Calculated properties

Ga2Al3Sb5 (space group R3m), under 4 GPa by DFT-r2SCAN (remark: doubtful) -> mean high-frequency relative permittivity 11.36, mean long-wavelength refractive index 3.370
RhZn (space group Pm-3m) by WC -> near-Fermi-level density of states (DOS, window half-width ≈ 0.2 eV) 0.779 states/eV per atom, mean Fermi speed 4.737 10⁵ m/s, polarization-averaged intraband plasma energy 7.080 eV, mean ρ0 × λ over crystal directions 7.382 10⁻¹⁶ Ω m²
In3GaAlN5 (space group R3m), under biaxial strain of +1.5% in the (10-10) plane by PET-OMat-S (machine-learned potential) -> frequency of the lowest Γ-point optical mode (negative values denote imaginary frequencies) 60.32 cm-1
Ti3In (space group P4/mmm) by DFT-HSE06 -> ΔEf -0.10 eV atom⁻¹
PbAu2ZnGa (space group P3m1) by DFT-r2SCAN (remark: doubtful: it relaxed to a cell whose proportions differ from the given one's by over 8%; without LO-TO splitting) -> highest Γ-point phonon frequency 161 cm-1
In2Al2NP3 (space group Pmm2), +1.5% uniaxial strain along [010] by DFT-PBEsol -> strain energy per atom 1.654 meV atom⁻¹, σ (uniaxial, tension positive) 1.818 GPa
Ge2SiN4 (space group Imma), -0.75% biaxial strain in the (001) plane by DFT-PBEsol -> frequency of the lowest Γ-point optical mode (negative values denote imaginary frequencies) 173.6 cm-1, lattice thermal conductivity at 300 K, averaged over x, y and z 59.14 W/m-K, orientation-averaged phonon thermal conductivity at 300 K for isotopically pure material 63.50 W/m-K
Sb4Te4SeS3 (space group P1) by DFT-PBEsol -> Hill-averaged shear modulus GH 11.95 GPa, Hill-averaged Young's modulus 30.53 GPa, maximum phonon frequency at Γ (simulation cell) 311.9 cm-1, energy of mixing ΔE_mix (reference states: SbTeSe and SbTeS, both in space group C2/m) 1.824 meV atom⁻¹, Poisson's ratio (Voigt–Reuss–Hill average) 0.278, polycrystalline longitudinal sound velocity 2.603 km/s
YNi2Si2 (space group I4/mmm) by rev-vdW-DF2 -> average volume per atom 14.8 A^3/atom; vs lab value: volume 14.97 Å³/atom (diffraction)
SrLa2O2F4 (space group I4/mmm) by BLYP -> electron effective mass 0.93 m_e
Lu2O2Te (space group P-3m1) by MACE-MPA-0 (machine-learned potential) -> C44 56.67 GPa, Poisson's ratio (Voigt–Reuss–Hill average) 0.255, polycrystalline longitudinal sound velocity 4.173 km/s, polycrystalline transverse sound velocity 2.393 km/s, Debye temperature (elastic) 303.7 K
KNa4CuO2Se (space group P4/mmm), -1.5% [001] uniaxial strain by HSEsol -> computed smallest direct gap 2.907 eV
GaAlB2As4 (space group Cm) by DFT-PBEsol -> hole effective mass (harmonic mean over directions) 0.187 m_e, Hill-averaged shear modulus GH 65.79 GPa, Hill-averaged Young's modulus 160.7 GPa, Poisson's ratio (Voigt–Reuss–Hill average) 0.221, calculated Vickers hardness (empirical relation) 9.934 GPa
Nb2ZrTiS4Se4 (space group C2/m) by optB88-vdW -> ΔEf -1.24 eV atom⁻¹
Ta2TiAlN2 (space group P4/nmm) by DFT-PBEsol -> average volume per atom 12.2 A^3/atom
Li5InF8 (space group I-4m2) by vdW-DF2 -> hole effective mass (harmonic mean over directions) 3.785 m_e